Simulation summary

| formula | symmetry | case | functional | remark | result | expt. |
|---|---|---|---|---|---|---|
| MgCu3S2Se2 | P3m1, trigonal | - | PBE | - | density of states within about 0.2 eV of the Fermi level 0.803 states/eV per atom | - |
| BaCr2V2O8 | P1, triclinic | - | r2SCAN | - | largest spin moment on one atom 3.010 μB | - |
| SiO2 | C2/c, monoclinic | biaxially strained by -2.25% in the (001) plane, cell otherwise fixed | PBEsol | - | theoretical band gap 6.14 eV | unstrained SiO2 (phase not stated): band gap 9.0 eV (indirect) |
| Nb2C | P-3m1, trigonal | (0001)-plane biaxial strain: -1% | WC | - | density of states within about 0.2 eV of the Fermi level 0.452 states/eV per atom | - |
| ScWSiGe | Pmc21, orthorhombic | - | r2SCAN | doubtful: it includes the strain energy of another functional's geometry | formation energy -0.20 eV per atom | - |
| B1 YN | - | - | SCAN | - | theoretical smallest direct gap 0.926 eV | smallest direct gap 1.45 eV (powder, optical absorption edge) |
| GeSc4Te7 | P-3m1 | -0.8% biaxial strain in the (0001) plane | vdW-DF-cx | - | electron effective mass 0.62 electron masses | - |
| MoTe2 | - | 2D slab | PBE | - | work function 4.51 eV | - |
| ordered Mg0.5Zn0.5Te | R3m, rhombohedral | - | LDA | - | formation energy -0.59 eV per atom | - |
| In3Ga3As5Sb | Cm, monoclinic | ε_[010] = +2.25%, uniaxial | PET-MAD-S 1.6 (machine-learned potential) | - | volume 26.8 Å³ per atom | - |
| ordered In0.25Ga0.75Sb | R3m, rhombohedral | at 4 gigapascals | PET-OMat-S (machine-learned potential) | - | lowest optical phonon at the zone centre (negative if imaginary) 24.68 cm⁻¹ | - |
| ordered Al0.5Ga0.5N | P3m1, trigonal | - | HSE06 | - | theoretical smallest direct gap 4.171 eV | - |
| Pb2LaNbO6 | Pmm2 | - | r2SCAN | - | electron effective mass 0.41 electron masses | - |
| Sn3Si2 | R3m | - | MACE-MPA-0 (machine-learned potential) | - | lowest optical phonon at the zone centre (negative if imaginary) 26.85 cm⁻¹ | - |
| In2Al2AsSb3 | Pmm2 | -0.8% biaxial strain in the (100) plane | PET-OMAD-S (machine-learned potential) | - | volume 29.7 Å³ per atom | - |
| Ag2CuAl | P3m1, trigonal | ε_[11-20] = +1.6%, uniaxial | PBEsol | - | volume 15.1 Å³ per atom | - |
| BaGa2ZrO6 | R32, rhombohedral | - | PBE0@PBE | - | theoretical band gap 5.15 eV | - |
| Ni2Cu5 | C2/m, monoclinic | biaxially strained by -3% in the (001) plane, cell otherwise fixed | EAM (force field) | - | energy relative to the unstrained cell 24.18 meV/atom; mean in-plane stress, positive in tension -11.92 GPa | - |
| W2TeO9 | Cmmm, orthorhombic | - | LDA | - | theoretical smallest direct gap 1.276 eV | - |
| anatase (TiO2) | - | biaxially strained by +2% in the (001) plane, cell otherwise fixed | PBEsol | - | lowest optical phonon at the zone centre (negative if imaginary) 74.00 cm⁻¹; mean electronic relative permittivity 6.791; long-wavelength refractive index (mean over directions) 2.606; birefringence (extraordinary less ordinary index) -0.081 | unstrained TiO2 (anatase, I41/amd): electronic permittivity 6.25 (single crystal, from square of refractive index), refractive index 2.554 (at 589 nm), size of the birefringence 0.07 (single crystal, at 589 nm) |
| ordered AlTe0.5Se0.25S0.25 | P3m1, trigonal | (0001)-plane biaxial strain: +0.8% | PBE+D3(BJ) | - | strain normal to the (0001) plane -0.565 % | - |
| TaSbO5 | Pm, monoclinic | ε_[010] = +2.4%, uniaxial | MACE-MPA-0 (machine-learned potential) | doubtful | energy relative to the unstrained cell 14.09 meV/atom; uniaxial stress, positive in tension 12.66 GPa | - |
| Pt5GaP | P4/mmm, tetragonal | - | PET-OMAD-S (machine-learned potential) | - | volume 14.8 Å³ per atom | - |
| GaAl2As3 | Imm2 | -3.6% uniaxial strain along [100] | PBEsol | - | hole mass (harmonic mean over directions) 0.183 m_e; energy relative to the unstrained cell 10.64 meV/atom; uniaxial stress, positive in tension -4.174 GPa | - |
| Ti2AlN MAX phase | - | (0001)-plane biaxial strain: -3% | PBEsol | - | strain normal to the (0001) plane 1.799 % | - |
| ScInAl2O6 | R3 | - | PBEsol | - | formation energy -2.83 eV per atom | - |
| ordered Cd0.5Zn0.5Se | P63mc, hexagonal | (0001)-plane biaxial strain: +3% | r2SCAN | - | lowest optical phonon at the zone centre (negative if imaginary) 30.31 cm⁻¹ | - |
| MgO | F-43m, cubic | at the lattice parameters of ZnO | MACE-MPA-0 (machine-learned potential) | - | longitudinal speed of sound in a polycrystal 7.947 km/s; transverse speed of sound in a polycrystal 4.367 km/s; elastic Debye temperature 625.7 K | unstrained MgO (Fm-3m): Debye temperature 946 K (calorimetric, low-temperature limit); unstrained MgO (periclase, Fm-3m): transverse speed of sound 6.041 km/s (single crystal, 298 K, isotropic average from single-crystal data); unstrained MgO (rock salt, Fm-3m): longitudinal speed of sound 9.699 km/s (298 K, Hill average from single-crystal constants, ultrasonic pulse) |
| ordered Ni2Ge0.5Si0.5 | Pmmn, orthorhombic | ε_[010] = +0.8%, uniaxial | PBE | - | longest distance from Ni to its first shell of neighbours 2.726 Å; mean transverse strain -0.166 % | - |
| GaY2N3 | P3m1 | - | HSE06 | - | theoretical smallest direct gap 2.356 eV | - |
| Cs2AgYCl6 | Fm-3m, cubic | (001)-plane biaxial strain: +1% | PBEsol | - | mean electronic relative permittivity 3.293; long-wavelength refractive index (mean over directions) 1.815; birefringence (extraordinary less ordinary index) 0.011 | - |
| Pt3Au5 | P4mm, tetragonal | - | PET-OMat-S (machine-learned potential) | without LO-TO splitting | highest zone-center phonon 160 cm⁻¹ | - |